DFT results

SOGGA run on Li2TlBiCl6 in R-3, magnesium substitutional on lithium (Mg_Li), site fraction 1/6 finished: calculated width of the largest electronic gap close to EF = 2.399 eV, calculated energy of the lowest unoccupied state relative to the highest occupied state = 0.580 eV
PBEsol0 run on In6P2As3Sb in P1 (remark: doubtful) finished: calculated width of the largest electronic gap close to EF = 0.808 eV, calculated energy of the lowest unoccupied state relative to the highest occupied state = 0.808 eV
HSE06 hybrid DFT run on Tl2SiSe3 in P-1 finished: calculated width of the largest electronic gap close to EF = 2.367 eV, calculated energy of the lowest unoccupied state relative to the highest occupied state = 2.367 eV; vs experiment: Tl2SiSe3 (phase not stated): band gap = 2.1 eV
DD-RSH-CAM run on TiSi3O8 in P3, neutral missing oxygen atom (v_O) (site 4 of 4), 36-site supercell finished: calculated width of the largest electronic gap close to EF = 8.603 eV, calculated energy of the lowest unoccupied state relative to the highest occupied state = 8.603 eV
HISS+SOC run on Pb7SnS6Se2 in P-1 finished: calculated width of the largest electronic gap close to EF = 0.254 eV, calculated energy of the lowest unoccupied state relative to the highest occupied state = 0.254 eV
HSE06 hybrid DFT run on SrMg2H6 in P4/mmm, neutral Sr vacancy, 72-atom cell finished: calculated width of the largest electronic gap close to EF = 3.705 eV, calculated energy of the lowest unoccupied state relative to the highest occupied state = 0.000 eV
HSE06 hybrid DFT run on MgCd3Hg4Te8 in Pmm2, neutral F interstitial, 32-atom cell finished: calculated width of the largest electronic gap close to EF = 0.691 eV, calculated energy of the lowest unoccupied state relative to the highest occupied state = 0.000 eV
DFT-LDA run on ScOF in P41212 finished: calculated width of the largest electronic gap close to EF = 4.159 eV, calculated energy of the lowest unoccupied state relative to the highest occupied state = 4.159 eV
LC-ωPBE run on Ca2Mn2O2SSe in P1, neutral missing oxygen atom (v_O) (site 2 of 2), 32-site supercell finished: calculated width of the largest electronic gap close to EF = 7.032 eV, calculated energy of the lowest unoccupied state relative to the highest occupied state = 7.032 eV, net spin magnetic moment per cell = 0.000 μB, highest spin moment of any atom = 4.204 μB
DD-r2SCANH run on RbSbS2 in P-1, lead substitutional on antimony (Pb_Sb) (site 2 of 2), 12.5% Pb-doped (remark: doubtful) finished: calculated width of the largest electronic gap close to EF = 1.679 eV
GGA-PBEsol run on lead zirconate titanate 50/50 in Pmm2, fluorine substitutional on oxygen (F_O) (next to 2 Ti), 16.7% F-doped finished: calculated width of the largest electronic gap close to EF = 2.374 eV, calculated energy of the lowest unoccupied state relative to the highest occupied state = 0.000 eV
r2SCAN+rVV10 run on MgCdSTe in R3m, silver substitutional on cadmium (Ag_Cd) (next to 1 S and 3 Te), site fraction 1/8 (remark: doubtful: the moment doesn't fit the electron count, so bands are partly filled on this k-mesh) finished: calculated width of the largest electronic gap close to EF = 0.631 eV, calculated energy of the lowest unoccupied state relative to the highest occupied state = 0.000 eV
DFT-LDA run on Ge3Bi11SeTe21 in P31m (remark: doubtful: the moment doesn't fit the electron count, so bands are partly filled on this k-mesh) finished: calculated width of the largest electronic gap close to EF = 0.324 eV, calculated energy of the lowest unoccupied state relative to the highest occupied state = 0.000 eV
r2SCAN meta-GGA run on ordered Cs0.75K0.25Cl in Cmmm finished: calculated width of the largest electronic gap close to EF = 5.382 eV, calculated energy of the lowest unoccupied state relative to the highest occupied state = 5.382 eV
DD-RSH-CAM run on double perovskite MgLa2GeO6, silicon substitutional on germanium (Si_Ge), site fraction 1/4 finished: calculated width of the largest electronic gap close to EF = 7.090 eV, calculated energy of the lowest unoccupied state relative to the highest occupied state = 7.090 eV
HSE06 hybrid DFT run on ordered Cd0.6Hg0.4Se in Imm2, chlorine substitutional on selenium (Cl_Se) (site 1 of 3), 10% Cl-doped finished: calculated width of the largest electronic gap close to EF = 0.675 eV, calculated energy of the lowest unoccupied state relative to the highest occupied state = 0.000 eV
vdW-DF3-opt2 run on Y2Sc3InN6 in Pm finished: calculated width of the largest electronic gap close to EF = 0.444 eV, calculated energy of the lowest unoccupied state relative to the highest occupied state = 0.444 eV
HSE06 hybrid DFT run on CdHg5SeTe5 in P1, neutral Se-on-Hg antisite (site 4 of 5), 24-atom cell finished: calculated width of the largest electronic gap close to EF = 0.512 eV, calculated energy of the lowest unoccupied state relative to the highest occupied state = 0.512 eV
GGA-PBEsol run on ordered AlAs0.8Sb0.2 in Cm finished: calculated width of the largest electronic gap close to EF = 0.979 eV, calculated energy of the lowest unoccupied state relative to the highest occupied state = 0.979 eV
r2SCAN+rVV10+SOC run on Ca2Ga2O5 in Ima2, hydrogen substitutional on oxygen (H_O) (6-fold site), site fraction 1/20 finished: calculated width of the largest electronic gap close to EF = 3.465 eV, calculated energy of the lowest unoccupied state relative to the highest occupied state = 0.000 eV
HISS run on AgNCO in Cmcm, chlorine substitutional on oxygen (Cl_O), 12.5% Cl-doped finished: calculated width of the largest electronic gap close to EF = 3.168 eV, calculated energy of the lowest unoccupied state relative to the highest occupied state = 0.617 eV, net spin magnetic moment per cell = 1 μB, highest spin moment of any atom = 0.312 μB; vs experiment: undoped AgNCO (Cmcm): optical gap = 4.0 eV (optical)
r2SCAN meta-GGA run on orthorhombic ZnGeN2 in Pna21, W substituting for Zn, 1 in 8 (remark: doubtful: the moment doesn't fit the electron count, so bands are partly filled on this k-mesh) finished: calculated width of the largest electronic gap close to EF = 2.021 eV, calculated energy of the lowest unoccupied state relative to the highest occupied state = 0.000 eV; vs experiment: undoped ZnGeN2 (Pna21): band gap = 3.2 eV (powder, diffuse reflectance at room temperature)
GGA-PBEsol run on LiMnPO5 in P-1, neutral Mn-on-Li antisite, 32-atom cell (remark: doubtful) finished: calculated width of the largest electronic gap close to EF = 0.206 eV
HSE06 hybrid DFT run on CuZn3InS5 in P1, Cl substituting for S (site 2 of 10), 10% Cl (remark: doubtful: a hybrid seldom loses a moment, so this one has probably kept a false state from its start) finished: calculated width of the largest electronic gap close to EF = 1.192 eV, calculated energy of the lowest unoccupied state relative to the highest occupied state = 0.000 eV, net spin magnetic moment per cell = 0.000 μB, highest spin moment of any atom = 0.000 μB